Within r²SCAN+U, V2LiO5 in Pmn21 is found to have a band gap pressure coefficient of -34.2 meV/GPa, a computed derivative of the band gap with respect to ln V of 1.57 eV, a computed dE_g^dir/d ln V of 1.58 eV, a logarithmic derivative of the magnetic moment with respect to volume of 0.04 and a bulk modulus of elasticity of 45.7 GPa.
CH6MnN10 in P21/c was studied in r²SCAN+rVV10, where its band gap pressure coefficient equals -109 meV/GPa, its computed derivative of the band gap with respect to ln V equals 2.09 eV, its computed dE_g^dir/d ln V equals 1.37 eV, its logarithmic derivative of the magnetic moment with respect to volume equals 0.01 and its bulk modulus of elasticity equals 19.3 GPa.
Within r²SCAN, AgCa2BaF8 in P-1 is found to have a band gap pressure coefficient of 12.6 meV/GPa, a computed derivative of the band gap with respect to ln V of -0.74 eV, a logarithmic derivative of the magnetic moment with respect to volume of 0.09 and a bulk modulus of elasticity of 58.3 GPa.
t-FeLiO2 in Pna21 was studied in r²SCAN+U, where its band gap pressure coefficient equals 1.9 meV/GPa, its computed derivative of the band gap with respect to ln V equals -0.17 eV, its computed dE_g^dir/d ln V equals 0.08 eV, its logarithmic derivative of the magnetic moment with respect to volume equals 0.07 and its bulk modulus of elasticity equals 87.3 GPa. When FeLiO2 (disordered rock salt, Fm-3m) is measured, the bulk modulus is 152.8 GPa (300 K, synchrotron powder XRD).
Within r²SCAN, Bi2YbO4Cl in P4/mmm is found to have a band gap pressure coefficient of 7.6 meV/GPa, a computed derivative of the band gap with respect to ln V of -0.54 eV, a computed dE_g^dir/d ln V of -0.58 eV, a logarithmic derivative of the magnetic moment with respect to volume of -0.05 and a bulk modulus of elasticity of 70.8 GPa.
Within r²SCAN+U, BiCrP2O8 in P-3m1 is found to have a band gap pressure coefficient of 27.5 meV/GPa, a computed derivative of the band gap with respect to ln V of -3.65 eV, a computed dE_g^dir/d ln V of -3.57 eV, a logarithmic derivative of the magnetic moment with respect to volume of 0.15 and a bulk modulus of elasticity of 133 GPa.
Within r²SCAN, monoclinic double perovskite HfMgLa2O6 is found to have a band gap pressure coefficient of 7.1 meV/GPa, a computed derivative of the band gap with respect to ln V of -1.06 eV, a computed dE_g^dir/d ln V of -0.79 eV and a bulk modulus of elasticity of 150 GPa.
Within r²SCAN, InCaF5 in C2/c is found to have a band gap pressure coefficient of 60.0 meV/GPa, a computed derivative of the band gap with respect to ln V of -4.31 eV, a computed dE_g^dir/d ln V of -4.31 eV and a bulk modulus of elasticity of 71.8 GPa.
Within r²SCAN+rVV10, AlPSe4 in I222 is found to have a band gap pressure coefficient of -225 meV/GPa, a computed derivative of the band gap with respect to ln V of 2.72 eV, a computed dE_g^dir/d ln V of 1.10 eV and a bulk modulus of elasticity of 12.1 GPa.
Within r²SCAN+rVV10, InLiCs2Cl6 in R-3m is found to have a band gap pressure coefficient of 71.4 meV/GPa, a computed derivative of the band gap with respect to ln V of -1.67 eV, a computed dE_g^dir/d ln V of -1.67 eV and a bulk modulus of elasticity of 23.4 GPa.
Within r²SCAN+U+rVV10, CrInCl6 in C2 is found to have a band gap pressure coefficient of -10.5 meV/GPa, a computed derivative of the band gap with respect to ln V of 0.19 eV, a computed dE_g^dir/d ln V of 0.54 eV, a logarithmic derivative of the magnetic moment with respect to volume of 0.05 and a bulk modulus of elasticity of 17.7 GPa.
CrZnP2O7 in P-1 was studied in r²SCAN+U, where its band gap pressure coefficient equals -14.4 meV/GPa, its computed derivative of the band gap with respect to ln V equals 1.60 eV, its computed dE_g^dir/d ln V equals 1.95 eV, its logarithmic derivative of the magnetic moment with respect to volume equals 0.05 and its bulk modulus of elasticity equals 111 GPa.
NH4NaMnP2O7·3H2O in Cc was studied in r²SCAN+U, where its band gap pressure coefficient equals 30.3 meV/GPa, its computed derivative of the band gap with respect to ln V equals -1.42 eV, its computed dE_g^dir/d ln V equals -1.63 eV, its logarithmic derivative of the magnetic moment with respect to volume equals 0.01 and its bulk modulus of elasticity equals 46.8 GPa.
Within r²SCAN+U, VZr2NaF11 in C2/m is found to have a band gap pressure coefficient of -44.3 meV/GPa, a computed derivative of the band gap with respect to ln V of 3.23 eV, a computed dE_g^dir/d ln V of 3.18 eV, a logarithmic derivative of the magnetic moment with respect to volume of 0.05 and a bulk modulus of elasticity of 72.8 GPa.
Within r²SCAN+rVV10, C8H5CuN2O2 in P21/c is found to have a band gap pressure coefficient of -94.7 meV/GPa, a computed derivative of the band gap with respect to ln V of 1.80 eV, a computed dE_g^dir/d ln V of 1.73 eV and a bulk modulus of elasticity of 19.0 GPa.
Within r²SCAN+rVV10, RhGeTe3 in R-3 is found to have a band gap pressure coefficient of -278 meV/GPa, a computed derivative of the band gap with respect to ln V of 7.41 eV, a computed dE_g^dir/d ln V of 2.79 eV and a bulk modulus of elasticity of 26.7 GPa.
Within r²SCAN, CaMgSi in P21/m is found to have a band gap pressure coefficient of -24.1 meV/GPa, a computed derivative of the band gap with respect to ln V of 1.28 eV, a computed dE_g^dir/d ln V of 1.28 eV and a bulk modulus of elasticity of 53.1 GPa.
MnBa2O4 in I4/mmm was studied in r²SCAN+U, where its band gap pressure coefficient equals 20.8 meV/GPa, its computed derivative of the band gap with respect to ln V equals -2.24 eV, its logarithmic derivative of the magnetic moment with respect to volume equals 0.40 and its bulk modulus of elasticity equals 108 GPa.
BaB2Se4 in Cc was studied in r²SCAN+rVV10, where its band gap pressure coefficient equals -129 meV/GPa, its computed derivative of the band gap with respect to ln V equals 3.65 eV, its computed dE_g^dir/d ln V equals 2.99 eV and its bulk modulus of elasticity equals 28.3 GPa.
Within r²SCAN, Bi2Sr2O5 in Pnma is found to have a band gap pressure coefficient of -14.7 meV/GPa, a computed derivative of the band gap with respect to ln V of 0.68 eV, a computed dE_g^dir/d ln V of 0.44 eV and a bulk modulus of elasticity of 46.4 GPa.
Mn3K4F12 in I41/amd was studied in r²SCAN+U, where its band gap pressure coefficient equals -33.3 meV/GPa, its computed derivative of the band gap with respect to ln V equals 1.39 eV, its computed dE_g^dir/d ln V equals 1.29 eV, its logarithmic derivative of the magnetic moment with respect to volume equals 0.06 and its bulk modulus of elasticity equals 41.8 GPa.
Within r²SCAN+U, FeMn2SbO6 in P21/c is found to have a band gap pressure coefficient of -0.9 meV/GPa, a computed derivative of the band gap with respect to ln V of 0.17 eV, a computed dE_g^dir/d ln V of 0.12 eV, a logarithmic derivative of the magnetic moment with respect to volume of 0.08 and a bulk modulus of elasticity of 186 GPa.
Au2BaP4 in Fddd was studied in r²SCAN, where its band gap pressure coefficient equals 12.2 meV/GPa, its computed derivative of the band gap with respect to ln V equals -0.48 eV, its computed dE_g^dir/d ln V equals -0.67 eV and its bulk modulus of elasticity equals 39.2 GPa.
Within r²SCAN, pyrite-type MgSe2 in Pa-3 is found to have a band gap pressure coefficient of 12.2 meV/GPa, a computed derivative of the band gap with respect to ln V of -0.67 eV, a computed dE_g^dir/d ln V of 1.32 eV and a bulk modulus of elasticity of 54.8 GPa.
Mg2CdZnS4 in I-42m was studied in r²SCAN, where its band gap pressure coefficient equals 61.0 meV/GPa, its computed derivative of the band gap with respect to ln V equals -3.91 eV, its computed dE_g^dir/d ln V equals -3.91 eV and its bulk modulus of elasticity equals 64.1 GPa.
C3H3O3N2Br in P21/m was studied in r²SCAN+rVV10, where its band gap pressure coefficient equals -150 meV/GPa, its computed derivative of the band gap with respect to ln V equals 1.81 eV, its computed dE_g^dir/d ln V equals 1.81 eV and its bulk modulus of elasticity equals 12.0 GPa.
NaSbS2 in C2/m was studied in r²SCAN, where its band gap pressure coefficient equals -104 meV/GPa, its computed derivative of the band gap with respect to ln V equals 2.75 eV, its computed dE_g^dir/d ln V equals 2.75 eV and its bulk modulus of elasticity equals 26.6 GPa.
CoGeTeO6 in P-31c was studied in r²SCAN+U, where its band gap pressure coefficient equals 6.1 meV/GPa, its computed derivative of the band gap with respect to ln V equals -0.88 eV, its computed dE_g^dir/d ln V equals -0.35 eV, its logarithmic derivative of the magnetic moment with respect to volume equals 0.01 and its bulk modulus of elasticity equals 143 GPa.
Within r²SCAN+rVV10, ZnB2F8 in C2/m is found to have a band gap pressure coefficient of 49.5 meV/GPa, a computed derivative of the band gap with respect to ln V of -0.77 eV, a computed dE_g^dir/d ln V of -0.77 eV and a bulk modulus of elasticity of 15.6 GPa.
Zr3O3N2 in Cm was studied in r²SCAN, where its band gap pressure coefficient equals 5.7 meV/GPa, its computed derivative of the band gap with respect to ln V equals -1.04 eV, its computed dE_g^dir/d ln V equals -1.09 eV and its bulk modulus of elasticity equals 184 GPa.
Within r²SCAN+rVV10, Mg2BaP2 in P-3m1 is found to have a band gap pressure coefficient of -13.2 meV/GPa, a computed derivative of the band gap with respect to ln V of 0.74 eV, a computed dE_g^dir/d ln V of 1.00 eV and a bulk modulus of elasticity of 56.2 GPa.
Within r²SCAN+U, Ba2Co2ClF7 in P21/m is found to have a band gap pressure coefficient of -22.2 meV/GPa, a computed derivative of the band gap with respect to ln V of 1.40 eV, a computed dE_g^dir/d ln V of 1.04 eV, a logarithmic derivative of the magnetic moment with respect to volume of 0.02 and a bulk modulus of elasticity of 63.2 GPa.